DFT results

Compound	Symmetry	System	Functional	Result	experiment
tetragonal hafnium dioxide	-	at p = 5 GPa	MVS	computed smallest direct gap 5.674 eV	HfO2 (monoclinic, P21/c) at ambient pressure: smallest direct gap = 5.61 eV (powder, 300 K, diffuse reflectance)
Ge$_{3}$O$_{8}$Ti	#10	-	TPSSh	computed smallest direct gap 2.472 eV	-
Zn2HfO4	Imma	-	HSE12s+SOC	computed smallest direct gap 4.777 eV	-
ordered Mg$_{0.25}$Cd$_{0.75}$O	#215	-	LDA	computed smallest direct gap 0.403 eV	-
ordered Mg$_{0.5}$Zn$_{0.5}$O	#123	uniaxial strain ∥ [110]: +1%, transverse dimensions constant	GW (G0W0 from r2SCAN)	computed smallest direct gap 4.910 eV	Mg0.5Zn0.5O (alloy, P63mc): band gap = 4.5 eV (film)
ordered WS$_{1.5}$Te$_{0.5}$	#156	uniaxially strained by +2% along [11$\bar{2}$0]	r2SCAN+D3(BJ)	computed smallest direct gap 0.909 eV	-
As$_{2}$BaMg$_{2}$O$_{8}$	#148	-	HSE06	computed smallest direct gap 5.748 eV	-
ordered Cd$_{0.6}$Zn$_{0.4}$S$_{0.2}$Te$_{0.8}$	#8	-	evGW0@r2SCAN	computed smallest direct gap 1.861 eV	-
ordered Hg$_{0.25}$Cd$_{0.75}$S$_{0.25}$Te$_{0.75}$	#156	-	HSE12	computed smallest direct gap 0.920 eV; hole effective mass m$_{h}$* harmonically averaged over directions 0.215 m₀	-
vacancy-ordered double perovskite cesium hexachlorotellurate	-	-	DD-r2SCANH	computed smallest direct gap 4.719 eV	-
calcite-type zinc carbonate	-	(11$\bar{2}$0) in-plane biaxial strain of -3%	mBJ	computed smallest direct gap 6.697 eV	-
AsOF	Pna21	+2% uniaxial strain along [001]	HSE06+D3(BJ)	computed smallest direct gap 5.583 eV; E$_{strain}$ 0.440 meV per atom; stress along the uniaxial loading direction (positive for tension) 0.407 GPa	-
AlCNSi	#156	(0001) in-plane biaxial strain of +2.4%	r2SCAN	computed smallest direct gap 4.537 eV	-
HSeTl	#107	-	r2SCAN+rVV10	computed smallest direct gap 1.772 eV	-
Au2Cu2TiS4	I-42m	on the lattice of Ag2Cu2TiS4	HISS	computed smallest direct gap 2.653 eV	-
AsLi$_{2}$Se$_{4}$Tl	#121	-	PBEsol	computed smallest direct gap 0.903 eV	-